At the WC level, tetragonal AsCu₄ (I4/m, #87) shows a computed band gap of 0.00 eV. According to WC, CsCl-type AuMg (+2.25% biaxial strain in the (001) plane) (remark: without LO-TO splitting) has a highest zone-center phonon frequency of 211 cm⁻¹. At the PBEsol+DMFT level, tetragonal Au₃V (I4/mmm, #139) (remark: not the ground state) shows a computed band gap of 0.00 eV. Experiment gives MoTe2 (2H hexagonal, P63/mmc) a band gap of 0.83 eV. At the optPBE-vdW level, orthorhombic MoTe₂ (Pnnm, #58) shows a computed band gap of 0.00 eV. According to DFT (PBEsol), orthorhombic Hg₂MgO₃ (Pmm2, #25) has a formation energy of -1.02 eV per atom. In the lab, LaN (cubic, Fm-3m) shows a density of 6.85 g/cm³ (theoretical (fully dense) density). At the DFT (r2SCAN) level, hexagonal LaN (P6₃/mmc, #194) shows a density of 5.917 g/cm³, a mean distance to the nearest neighbour of 2.479 Å, a lattice constant a of 4.294 Å, a lattice constant c of 5.374 Å and a mean distance from the La site to its 5 nearest neighbours of 2.562 Å. At the hybrid DFT (HSE06) level, Ag2O3 (Fdd2) (+3% uniaxial strain along [001]) shows a longest distance from Ag to its first shell of neighbours of 2.045 Å and a mean transverse strain of -0.764 %. At the r2SCAN+D3(BJ) level, monoclinic S₈SnTiV₂ (P2/m, #10) shows a density of states within about 0.4 eV of the Fermi level of 0.384 states/eV per atom, a spin polarisation near the Fermi level of 77.63 % and a largest spin moment on one atom of 1.212 μB. According to DD-PBE0, Rb2ThCl4IBr (Cm) has a computed smallest direct gap of 7.144 eV. According to PET-OMat-S (machine-learned potential), tetragonal As₄GeHg₂Sn (I-4, #82) (remark: without LO-TO splitting) has a highest zone-center phonon frequency of 230 cm⁻¹. At the DFT (PBEsol) level, ScTaO4 (I41md) shows an elastic Debye temperature of 545.1 K. According to DFT (r2SCAN), Fr2NaGaCl5F (I4mm) has a mean electronic relative permittivity of 2.826, a long-wavelength refractive index (mean over directions) of 1.681 and a birefringence (extraordinary less ordinary index) of -0.022. According to DFT (r2SCAN), tetragonal CdHfPd₆ (P4/mmm, #123) has a lowest optical phonon at the zone centre (negative if imaginary) of 87.84 cm⁻¹. At the hybrid DFT (HSE06) level, tetragonal CsNbO₃ (P4mm, #99) (remark: without LO-TO splitting) shows a highest zone-center phonon frequency of 887 cm⁻¹. According to DFT (r2SCAN), trigonal K₃O₉SbTa₂ (P-3m1, #164) (remark: doubtful: two programs disagree under PBEsol) has a static dielectric constant of 33.1. According to hybrid DFT (HSE06), monoclinic Ag₂Cu₃ (C2/m, #12) (on the lattice of Pd2Cu3) has a density of states within about 0.2 eV of the Fermi level of 0.215 states/eV per atom. At the DFT (r2SCAN) level, SnGeSTe (R3m) shows a formation energy of -0.20 eV per atom. According to hybrid DFT (HSE06), tetragonal Br₅ClCs₂Rh (I4mm, #107) has a formation energy of -1.23 eV per atom. According to DFT-LDA, Ba2Ca2BiTe2Br (I4/mmm) (remark: doubtful: it includes the strain energy of another functional's geometry) has an energy of mixing from Ba4BiTe2Br and Ca4BiTe2Br in the I4/mmm structure of 69.99 meV/atom. According to DFT (PBEsol), Pb2AuI7 (P-1) (remark: doubtful) has a mean electron effective mass of 0.46 electron masses. At the DFT (PBEsol) level, hexagonal Al₃Ga₂PtSc₃ (P-62m, #189) shows a bulk modulus of 110 GPa. According to DFT (PBEsol), orthorhombic Mn₂Se₄Si (Cmmm, #65) has a transverse speed of sound in a polycrystal of 2.491 km/s and an elastic Debye temperature of 303.9 K. At the PET-OMAD-S (machine-learned potential) level, trigonal AlGaInN₃ (P3m1, #156) (+2% uniaxial strain along [0001]) shows an energy relative to the unstrained cell of 4.711 meV/atom and a uniaxial stress, positive in tension of 6.135 GPa. At the DFT-LDA level, tetragonal CoNiSc₂Zn₂Zr₂ (I4mm, #107) (remark: doubtful: the average over energy may be far from the value at the Fermi level itself, and can even change the other way) shows a density of states within about 0.2 eV of the Fermi level of 0.845 states/eV per atom.